First-principles data

Crystal	Space group	Case	Functional	Result	experiment
NH4In4IBr4	P2_1/m, monoclinic	-	r2SCAN+rVV10	E_f -0.6 eV atom⁻¹	-
ScHfInN	P-6m2, hexagonal	-	r2SCAN, at 300 K with vibrations	vibrationally corrected r²SCAN volume at room temperature 17.07 Å³/atom	-
Mg2Rh3B2	Cmmm, orthorhombic	-	DFT (r2SCAN)	E_f -0.4 eV atom⁻¹	-
Ag3Ru4Te8Cl3	Pmn21	-	DFT (r2SCAN)	net spin moment 0.0 μB/atom	-
LiC	Cmcm, orthorhombic	-	DFT (r2SCAN)	atomic volume 8 Å³/atom	LiC (Immm): volume = 11.99 Å³/atom (diffraction)
Rb4Pt3S5	R-3	-	DFT (r2SCAN)	volumetric mass density 5.33 g/cc; E_hull (compound itself excluded from the hull) 45 meV per atom; cohesion energy 3.86 eV atom⁻¹	-
Be5Ga2N2S5	R3m, rhombohedral	-	DFT (r2SCAN)	elastic shear modulus 80 GPa; modulus of elasticity 197 GPa	-
Ag2Ni3Mn3FePd(AsO4)2(PO4)4	C2	-	DFT (r2SCAN)	net spin moment 0.0 μB/atom	-
Gd3YO6	Ia-3, cubic	-	DFT (r2SCAN)	net spin moment 0.0 μB/atom	-
delafossite LuAgO2	-	-	r2SCANh	high-frequency dielectric constant 4.51; frequency of the lowest-lying optic mode at the zone centre 76 cm⁻¹; ω_max(Γ) with LO–TO splitting 650 cm⁻¹	-
In7Se2S7	C2/m, monoclinic	-	r2SCAN+rVV10	E_f -0.7 eV atom⁻¹	-
TlSbTeO6	Imma, orthorhombic	-	r2SCAN+rVV10	volumetric mass density 7.00 g/cc; E_hull (compound itself excluded from the hull) -54 meV per atom; cohesion energy 4.06 eV atom⁻¹	-
V2O(PO4)	I41/amd	-	DFT (r2SCAN)	atomic volume 11 Å³/atom	-
MnFeCo6	P4/mmm	-	DFT (r2SCAN)	maximum local moment m_max 3.39 Bohr magnetons; magnetization 2.28 T; absolute spin polarisation at the Fermi level 68 %; energy change from FM to the most stable non-FM ordering 136 meV per magnetic atom	-
Ba8InGaSb6O24	I-4m2, tetragonal	-	r2SCAN+rVV10	volumetric mass density 6.92 g/cc; E_hull (compound itself excluded from the hull) 20 meV per atom; cohesion energy 5.07 eV atom⁻¹	-
scandium oxide	Amm2, orthorhombic	(011)-oriented surface	DFT (r2SCAN)	E_surf 0.9 J/m^2	-